DFT results

Ca2TiGeO6 (I4/m) was studied in PBEsol, where its onset of strong absorption (10 per μm) equals 3.558 eV, its reflectance at 589 nm equals 16.85 %, its refractive index at 589 nm equals 2.393, its extinction coefficient at 589 nm equals 0.000, its refractive index at 193 nm equals 2.235 and its extinction coefficient at 193 nm equals 0.717.
CuInSi2O6 (R3) (+1% biaxial strain in the (0001) plane) was studied in evGW0@r2SCAN, where its theoretical band gap equals 2.49 eV.
the iron cobalt fluoride FeCoF6 (R-3) was studied in r2SCAN, where its net magnetic moment equals 0.12 μB per atom.
Mo2Cr3C2 (C2/m) was studied in SevenNet-l3i5 (machine-learned potential), where its bulk modulus equals 297 GPa.
SnPb2TeO4Br2 (Amm2) ((100) plane strained biaxially by -2.4%) was studied in HSE06, where its theoretical band gap equals 2.16 eV.
Mn2IrRu2PtAl2 (P-4m2) (in the Mn2IrCo2PtAl2 lattice) was studied in PBEsol, where its density of states within about 0.2 eV of the Fermi level equals 0.601 states/eV per atom, its spin polarisation near the Fermi level equals 96.08 %, its shear modulus (Hill average) equals 130.9 GPa, its Young's modulus (Hill average) equals 342.9 GPa, its elastic constant C11 equals 511.5 GPa and its elastic constant C12 equals 141.2 GPa.
Within r2SCAN+D4+SOC, CaAgSb (Pnma) (+1.5% biaxial strain in the (001) plane) is found to have an energy relative to the unstrained cell of 3.033 meV/atom and a mean in-plane stress, positive in tension of 1.261 GPa.
Within r2SCAN, Cu2NiSn (P4/mmm) (-1.5% uniaxial strain along [110]) is found to have a density of states within about 0.2 eV of the Fermi level of 0.407 states/eV per atom, a mean Fermi velocity of 7.601 10⁵ m/s, an energy relative to the unstrained cell of 1.586 meV/atom and a uniaxial stress, positive in tension of -2.847 GPa.
C2H6Br2SSe (P2_1/c) (P = 0.5 GPa) was studied in GW (G0W0 from r2SCAN), where its theoretical smallest direct gap equals 4.163 eV.
rhombohedral Bi2Se3 (R-3m) (-0.5% uniaxial strain along [11-20]) was studied in rev-vdW-DF2, where its energy relative to the unstrained cell equals 0.138 meV/atom and its uniaxial stress, positive in tension equals -0.296 GPa.
Within SevenNet-l3i5 (machine-learned potential), Sr2Ti2Sb2OF2 (I4/mmm) is found to have a formation energy of -2.27 eV per atom.
BaSrNH (P6_3mc) was studied in HSE06, where its theoretical smallest direct gap equals 2.577 eV and its median energy of the optical transitions equals 5.230 eV.
Within PBEsol+DMFT, Ni3Pd2Cu (P-3m1) (at 3 GPa) is found to have a largest lasting moment of a d shell in the paramagnet of 0.645 μB, a largest instantaneous moment of a d shell of 1.047 μB and a mass enhancement of the quasiparticles of 2.971.
Ge3STe2 (Cm) was studied in N12, where its mean electron effective mass equals 0.20 electron masses.
Within PBEsol, HgAlInSe2Te2 (C2) is found to have a volume of 29.9 Å³ per atom.
CdSnBi2 intermetallic (P4/mmm) was studied in rVV10, where its formation energy equals 0.09 eV per atom.
Within SOGGA, the lithium manganese chloride Li2MnCl4 (I-42m) ((001) plane strained biaxially by +2.4%) is found to have a net magnetic moment of 0.71 μB per atom.
Within SevenNet-l3i5 (machine-learned potential), the silver gold gallium selenide AgAuGa2Se4 (I-4) (+1.5% [100] uniaxial strain) is found to have an energy relative to the unstrained cell of 0.457 meV/atom and a uniaxial stress, positive in tension of 0.421 GPa.
the silver gold mercury oxide Ag3AuHg2O8 (P-1) (+1% [100] uniaxial strain) was studied in SevenNet-0 (machine-learned potential), where its volume equals 13.9 Å³ per atom.
Within PBE0, MgAlInHfO6 (R3) is found to have a theoretical band gap of 6.15 eV.
Ca4SiGe3 (Cm) was studied in r2SCAN, where its density of states within about 0.2 eV of the Fermi level equals 0.378 states/eV per atom, its shear modulus (Hill average) equals 38.88 GPa, its Young's modulus (Hill average) equals 93.66 GPa, its Poisson's ratio (Hill average) equals 0.204, its longitudinal speed of sound in a polycrystal equals 5.501 km/s and its transverse speed of sound in a polycrystal equals 3.353 km/s.
C10H10CuN2S8 (P-1) was studied in rVV10, where its formation energy equals -0.04 eV per atom.
C6H4F4Br2P2 (P-1) (P = 3 GPa) was studied in PET-OMAD-S+D3(BJ) (machine-learned potential), where its volume equals 12.5 Å³ per atom.
Within r2SCAN, Sr2Mg2ZnHg3Si4 (Cm) (in the Sr2Mg2ZnCu3Si4 lattice) is found to have a bulk modulus of 111 GPa.
Ge6Si5C3 (Cm) (-1% [001] uniaxial strain) was studied in r2SCAN, where its density of states within about 0.4 eV of the Fermi level equals 0.048 states/eV per atom, its energy relative to the unstrained cell equals 0.888 meV/atom and its uniaxial stress, positive in tension equals -1.656 GPa.
Within LDA, TlCaSbBr6 (P312) (remark: doubtful) is found to have a mean electron effective mass of 0.72 electron masses.
Within MS2, BaAgIn6 intermetallic (P4/mmm) is found to have a density of states within about 0.2 eV of the Fermi level of 0.282 states/eV per atom.
Within HSE06, rocksaline MgWN2 is found to have a theoretical smallest direct gap of 2.418 eV.
Sc6In2ON (P4/mmm) was studied in SevenNet-0 (machine-learned potential), where its lowest optical phonon at the zone centre (negative if imaginary) equals 39.84 cm⁻¹.
Within LDA, Ir3Pt2Al5 intermetallic (P4/mmm) is found to have a volume of 13.5 Å³ per atom.
B1 ZnO (-1% [111] uniaxial strain) was studied in PET-MAD-S 1.6 (machine-learned potential), where its volume equals 9.6 Å³ per atom. As measured, unstrained ZnO (P63mc) has a volume of 11.80 Å³/atom (diffraction).
Within r2SCAN+rVV10, BaAu5Zn intermetallic (I-4m2) is found to have a density of states within about 0.2 eV of the Fermi level of 0.350 states/eV per atom.